Calculated properties

## Mn4Be3Si3O12S [P-43n, #218]
r2SCAN+U, Reuss's bound at 300 K results
bulk elastic modulus: 119 GPa
observed: bulk modulus 111 GPa (helvite, single crystal, single-crystal compression)

## dwornikite (NiSO4·H2O)
AM05 results
bulk elastic modulus: 66 GPa
observed: bulk modulus 60 GPa (monoclinic kieserite type (alpha), high-pressure crystallography)

## Al2Be3Si6O18 [P6/mcc, #192]
PET-MAD, Reuss's bound at 300 K, on a structure that the potential relaxed and DFT didn't results
bulk elastic modulus: 172 GPa
observed: bulk modulus 181 GPa (beryl, 298 K, adiabatic, isotropic average)

## β-GaS [P63/mmc, #194]
OFR2, Reuss's bound, as under hydrostatic pressure results
bulk elastic modulus: 15 GPa
observed: bulk modulus 37 GPa

## TiOCl [Pmmn, #59]
vdW-DF-cx, Reuss's bound, as under hydrostatic pressure results
bulk elastic modulus: 18 GPa
observed: bulk modulus 31 GPa (orthorhombic layered oxyhalide, ambient-pressure phase, 300 K, synchrotron x-ray powder diffraction)

## C49 ZrSi2
r2SCAN0 results
bulk elastic modulus: 140 GPa

## fluorite-type SrCl2 [Fm-3m, #225]
revPBE results
bulk elastic modulus: 29 GPa
observed: bulk modulus 34.3 GPa (195 K, from ultrasonic pulse-echo elastic constants)

## VDyO4 [I41/amd, #141]
r2SCAN results
bulk elastic modulus: 144 GPa
observed: bulk modulus 118 GPa (powder, high-pressure X-ray diffraction in boron nitride)